First-principles data

PBEsol gives trigonal Al2PAs (P3m1) (under biaxial strain of +2.4% in the (11-20) plane) a conduction-band effective mass of 0.32 mₑ.
vdW-DF-C09 predicts that tetragonal Sr2ZnN2 (I4/mmm) ((001) biaxial strain, ε∥ = +2.25%, ε⊥ = 0) has a conduction-band effective mass of 0.31 mₑ.
LDA gives trigonal BeHgZnTe3 (P3m1) a conduction-band effective mass of 0.06 mₑ.
PBEsol gives trigonal LuYO3 (P3m1) (remark: doubtful) a conduction-band effective mass of 0.47 mₑ.
WC gives zinc-blende aluminum arsenide (F-43m) (under an applied pressure of 1 GPa) a conduction-band effective mass of 0.31 mₑ. Experiment gives AlAs (zincblende, F-43m) at ambient pressure an electron mass of 0.35 m_e (X minimum).
PW91 gives zinc-blende indium phosphide (under an applied pressure of 1.5 GPa) a conduction-band effective mass of 0.06 mₑ. Measurements on InP (F-43m) at ambient pressure find an electron mass of 0.079 m_e (interband magnetooptic transitions).
PBEsol gives wurtzite ZnS (P63mc) (at 5 GPa) a conduction-band effective mass of 0.18 mₑ. Experiment gives ZnS (P63mc) at ambient pressure an electron mass of 0.28 m_e (experimental value quoted from Madelung's 1992 compilation).
PBEsol predicts that rhombohedral MgCdSe2 (R-3m) has a conduction-band effective mass of 0.23 mₑ.
PBEsol predicts that trigonal BaMg2Sb2 (P-3m1) (under an applied pressure of 4.5 GPa) has a conduction-band effective mass of 0.31 mₑ.
LDA predicts that alpha-lithium oxide (under biaxial strain of +1% in the (001) plane) (remark: doubtful) has a conduction-band effective mass of 0.50 mₑ.
PBEsol predicts that ZnGeN2 (R-3m) (+2.4% biaxial strain in the (0001) plane, other dimensions held) has a conduction-band effective mass of 0.58 mₑ.
LDA predicts that cubic potassium bismuthide (under an applied pressure of 0.5 GPa) has a conduction-band effective mass of 0.08 mₑ.
PBE gives ScInYN3 (P3m1) a conduction-band effective mass of 0.47 mₑ.
PBEsol predicts that rhombohedral NaNCO (R3m) ((0001) biaxial strain, ε∥ = +1.5%, ε⊥ = 0) has a conduction-band effective mass of 0.65 mₑ.
PBEsol predicts that trigonal silicon carbide (P3m1) (under an applied pressure of 7.5 GPa) has a conduction-band effective mass of 0.34 mₑ. Measurements on SiC (alpha, wurtzite, P63mc) at ambient pressure find an electron mass of 0.6 m_e (300 K).
PBE gives c-boron phosphide (under an applied pressure of 3 GPa) a conduction-band effective mass of 0.31 mₑ. Measurements on BP (zincblende, F-43m) at ambient pressure find an electron mass of 0.67 m_e (300 K).
PBE gives antifluorite rubidium sulfide (ε = +2.25% along [001], all other strain components zero) a conduction-band effective mass of 0.34 mₑ.
LDA gives NaSbF6 (Fm-3m) (at 6 GPa) a conduction-band effective mass of 0.80 mₑ.
r2SCAN predicts that tetragonal bismuth oxyselenide (I4/mmm) has a conduction-band effective mass of 0.19 mₑ. In experiments on it, the electron mass is 0.37 m_e (along c).
PBEsol predicts that diamond (carbon) ((001) biaxial strain, ε∥ = +2%, ε⊥ = 0) has a conduction-band effective mass of 0.40 mₑ. Measurements on unstrained C (diamond, Fd-3m) find an electron mass of 0.386 m_e (single crystal, conductivity, time-resolved cyclotron resonance).
PBEsol gives trigonal BeMgZnTe3 (P3m1) a conduction-band effective mass of 0.14 mₑ.
GLLB-SC gives trigonal HfSiC2 (P3m1) a conduction-band effective mass of 0.41 mₑ.
rSCAN predicts that trigonal AlBNP (P3m1) (uniaxial strain ε = -0.5% along [11-20]) has a conduction-band effective mass of 0.42 mₑ.
r2SCAN predicts that hexagonal lanthanum oxysulfide (under biaxial strain of +0.8% in the (0001) plane) has a conduction-band effective mass of 0.98 mₑ.
GLLB-SC predicts that tetragonal rutile tin dioxide (under an applied pressure of 6 GPa) has a conduction-band effective mass of 0.26 mₑ. Experimentally, SnO2 (P42/mnm) at ambient pressure has an electron mass of 0.3 m_e (density-of-states).
PBE predicts that SrMg2N2 (P-3m1) (+0.8% biaxial strain in the (0001) plane) has a conduction-band effective mass of 0.16 mₑ.
PBEsol gives rock-salt CsF (Fm-3m) a conduction-band effective mass of 0.40 mₑ.
WC gives trigonal HgMg2S3 (P3m1) a conduction-band effective mass of 0.15 mₑ.
PBE+D4 gives cubic boron arsenide (under biaxial strain of +1% in the (001) plane) a conduction-band effective mass of 0.30 mₑ.
GLLB-SC gives Li3Sb (Fm-3m) (+1.6% uniaxial strain along [110]) a conduction-band effective mass of 0.37 mₑ.
r2SCAN gives Al4PAs3 (R3m) a conduction-band effective mass of 0.32 mₑ.
PBEsol gives trigonal ScGaN2 (P3m1) a conduction-band effective mass of 0.26 mₑ.